Computed values

Hf$_{2}$MoAu intermetallic (space group Fm-3m) by PBEsol → lowest optical phonon at the zone centre (negative if imaginary) 122.0 cm⁻¹, electron-phonon coupling constant λ 0.399, electrons' mean free path at 300 K 5.486 nm
Tl$_{2}$MgCaBrCl$_{5}$ (space group P1) by PBEsol → volume 26.6 Å³/atom
tin sulfide (Sn$_{2}$S$_{3}$) (space group C2/m) by rVV10 (remark: doubtful: it relaxed to a cell whose proportions differ from the given one's by over 8%) → lowest optical phonon at the zone centre (negative if imaginary) 25.84 cm⁻¹
SnCuAsTe (space group R3m) by PET-OMAD-S (machine-learned potential) → formation energy -0.06 eV/atom
NiAu$_{3}$Al$_{8}$ intermetallic (space group Pm-3m) by PBEsol → volume 17.2 Å³/atom
barium beryllium nitride (Ba$_{2}$BeN$_{2}$) (space group I4/mmm), +0.75% uniaxial strain along [100] by r2SCAN (remark: doubtful) → mean electronic relative permittivity 5.746, long-wavelength refractive index (mean over directions) 2.397
Mo$_{3}$In intermetallic (space group P4/mmm) by r2SCAN → density of states within about 0.2 eV of the Fermi level 0.609 states/eV per atom, mean Fermi velocity 3.403 10⁵ m/s
Ga2AlBAs4 (space group P-42m) by LDA → lowest optical phonon at the zone centre (negative if imaginary) 78.54 cm⁻¹
In4GaAs2Sb3 (space group R3m) by PBEsol → lowest optical phonon at the zone centre (negative if imaginary) 25.81 cm⁻¹, mean lattice thermal conductivity at 300 K 8.799 W/(m K), lattice thermal conductivity across the c axis at 300 K 9.474 W/(m K), mean lattice thermal conductivity at 300 K with a single isotope of each element 8.840 W/(m K)
ordered Hf$_{0.5}$Ti$_{0.5}$Ta$_{3}$Si$_{2}$ (space group Amm2) by PBEsol+DMFT → largest lasting moment of a d shell in the paramagnet 0.100 μB, largest instantaneous moment of a d shell 1.609 μB, mass enhancement of the quasiparticles 1.023
La4Pt4Sb3As (space group Imm2) by MACE-MPA-0 (machine-learned potential) → volume 25.3 Å³/atom
rutile SnO$_{2}$, -1.5% uniaxial strain along [110] by PET-OMAD-S (machine-learned potential) → volume 12.0 Å³/atom; vs experiment: unstrained SnO2 (P42/mnm): volume 11.91 Å³/atom (diffraction)
calcium zirconium selenide (Ca$_{6}$ZrSe$_{8}$) (space group Fm-3m), at 2 GPa by r2SCAN+D3(BJ)-ATM → volume 25.8 Å³/atom
TiCuZnGa intermetallic (space group Pmmm) by PBEsol → volume 13.9 Å³/atom
aluminum boride (AlB$_{2}$) (space group P6/mmm), -1% uniaxial strain along [0001] by r2SCAN → volume 8.3 Å³/atom
sodium yttrium bismuth telluride (Na$_{2}$YBiTe$_{4}$) (space group P2/m), +2% biaxial strain in the (100) plane, other dimensions held by DSH → calculated band gap 1.94 eV
TiAg$_{3}$ intermetallic (space group P6$_{3}$/mmc), +2% biaxial strain in the (0001) plane by HSE06 (remark: doubtful) → volume 18.2 Å³/atom
Zn$_{2}$La$_{2}$AsSbO$_{2}$ (space group P4mm), +2.4% biaxial strain in the (001) plane by r2SCAN → volume 20.7 Å³/atom
CsClF$_{6}$ (space group R-3m), +2% uniaxial strain along [11-20], other dimensions held by HSE06 → calculated band gap 4.65 eV
D022 Al$_{3}$Hf by PBEsol (remark: without LO-TO splitting) → highest zone-center phonon frequency 329 cm-1
RbKNaRhH6 (space group P3m1) by BLYP → formation energy -0.36 eV/atom
MnAu$_{2}$Ga intermetallic (space group Fm-3m), +2.4% uniaxial strain along [110], other dimensions held by r2SCAN → density of states within about 0.2 eV of the Fermi level 0.364 states/eV per atom, mean Fermi velocity 9.352 10⁵ m/s, spin polarisation near the Fermi level -21.38 %, largest spin moment on one atom 4.271 μB, energy relative to the unstrained cell 4.673 meV/atom, uniaxial stress, positive in tension 3.503 GPa
Al$_{2}$TeSe$_{4}$ (space group I4/m), -1% uniaxial strain along [110] by G0W0+BSE (remark: doubtful: the k-mesh, or the interpolation on it, may be too coarse) → binding energy of the lowest direct exciton 0.396 eV
GaAgGeSeS3 (space group P1) by PBEsol → mean electron effective mass 0.23 m_e